* L11 NiCu, -1.6% strain applied along the [11̄00] axis: rev-vdW-DF2 (remark: doubtful) DOS within ~0.2 eV of E_F 0.776 states/eV per atom
* ordered ZnSe₀.₂₅Te₀.₇₅ in I4̄2m, tetragonal: r2SCAN meta-GGA direction-averaged hole mass m_h (harmonic mean) 0.239 m_0
* trigonal Te: DFT-LDA volume 31 Å^3/atom [experiment: volume = 33.99 Å³/atom (diffraction)]
* ordered Sr₀.₅Ca₀.₅CuO₂ in P4/mmm, tetragonal, (001) biaxial strain, ε = -0.5%: DFT (PBEsol) cell length a 3.835 Å, c-axis lattice parameter 6.584 Å, mass per unit volume 5.468 g/cc, nearest-neighbor distance averaged over all atoms 2.070 Å, minimum first-shell coordination distance d_min of Ca 2.470 Å, maximum first-shell bond length around calcium 2.470 Å
* Hf₂Mo₃SiCN₃ in Imm2, orthorhombic: PET-MAD-S 1.6 (machine-learned potential) lowest zone-centre optic mode frequency (negative when imaginary) -77.32 cm⁻¹
* NbReS₂Se₂ in P6̄m2, hexagonal: PBE+D3(BJ) mass per unit volume 7.241 g/cc, nearest-neighbor distance averaged over all atoms 2.489 Å, cell length a 3.322 Å, c-axis lattice parameter 12.03 Å, ⟨d⟩ from the Re site to its 6 NNs 2.403 Å
* ordered Sn₀.₅Si₀.₅O₂ in Cmmm, orthorhombic, (001) biaxial strain, ε = -1%: DFT (PBEsol) maximum first-shell bond length around silicon 1.872 Å, strain perpendicular to the (001) plane 0.698 %
* GaSBr in Pmmn, orthorhombic, in the CrSBr lattice: rev-vdW-DF2 effective mass of electrons 0.63 m_0
* SbPbBiO6 in P312: DFT (PBE) volume 16 Å^3/atom
* NiRu in R-3m, +1.2% biaxial strain in the (0001) plane: r2SCAN meta-GGA DOS within ~0.2 eV of E_F 1.429 states/eV per atom, mean carrier speed at the Fermi energy 3.218 10⁵ m/s, strain energy per atom 6.007 meV/atom, avg. in-plane stress (+ = tension) 6.561 GPa
* LiBS₂ in I4̄2d, tetragonal: PBE+D3(BJ) (remark: doubtful: it includes the strain energy of another functional's geometry) enthalpy of formation -0.9 eV per atom
* VCl₂I₂ in Cmmm, orthorhombic: DFT-LDA net magnetic moment μ 0.2 μ_B/atom
* sodium magnesium fluoride Na₂MgF₄ in I4/mmm, tetragonal: GW (G0W0 from PBE) computed E_g 10.2 eV
* In3PAs2 in Pmm2: r2SCAN meta-GGA cell length a 4.273 Å, b-axis length 12.82 Å, c-axis lattice parameter 6.031 Å, mass per unit volume 5.278 g/cc, nearest-neighbor distance averaged over all atoms 2.598 Å, minimum first-shell coordination distance d_min of P 2.569 Å
* lanthanum molybdenum oxide La₂MoO₆ in P3̄1m, trigonal: DFT (PBEsol) (remark: without LO-TO splitting) maximum zone-center phonon frequency (no LO-TO splitting) 763 cm⁻¹
* Ge3Si3N8 in P31c, +3% biaxial strain in the (0001) plane, other dimensions held: DFT (PBEsol) effective mass of electrons 0.33 m_0
* tin oxide SnO, atomically thin sheet, uniaxial strain ε_xx = +2.4%, x ∥ shortest lattice vector: HSEsol E_vac − E_VBM 6.1 eV
* hcp Ir in P63/mmc: DFT (PBE) DOS within ~0.2 eV of E_F 1.243 states/eV per atom, structural energy difference ΔE relative to the fcc phase 78.21 meV/atom
* 2H-GaAs, (0001) biaxial strain, ε_∥ = +2.4%, ε_⊥ = 0: DFT-LDA (remark: without LO-TO splitting) maximum zone-center phonon frequency (no LO-TO splitting) 260 cm⁻¹ [experiment: GaAs (P63mc): highest zone-centre phonon = 267 cm⁻¹ (nanostructure, Raman scattering at room temperature)]
* lead hafnium titanium oxide Pb₃HfTi₂O₉ in Cmmm, orthorhombic, under 2 GPa pressure: optB88-vdW computed minimum direct band gap 2.203 eV
* wurtzite CuCl in P6₃mc, hexagonal, (0001) biaxial strain, ε = -1%: DFT (PBE) volume 20 Å^3/atom [experiment: unstrained CuCl (P63mc): volume = 21.25 Å³/atom (diffraction)]
* TiSiTe₂ in Pmm2, orthorhombic: DFT (PBE) density of states at the Fermi level 0.517 states/eV per atom
* CoAg3 in P-6m2: EAM (force field) C44 34.01 GPa, Poisson's ratio from the Hill-averaged bulk and shear moduli 0.346, isotropic aggregate V_P 4.163 km s⁻¹, transverse elastic wave velocity in the polycrystal 2.022 km s⁻¹, Debye temperature from elastic constants 270.3 K
* AgLaNCl in R3m, +3% biaxial strain in the (0001) plane, other dimensions held: DFT-LDA strain energy per atom 20.19 meV/atom, avg. in-plane stress (+ = tension) 5.265 GPa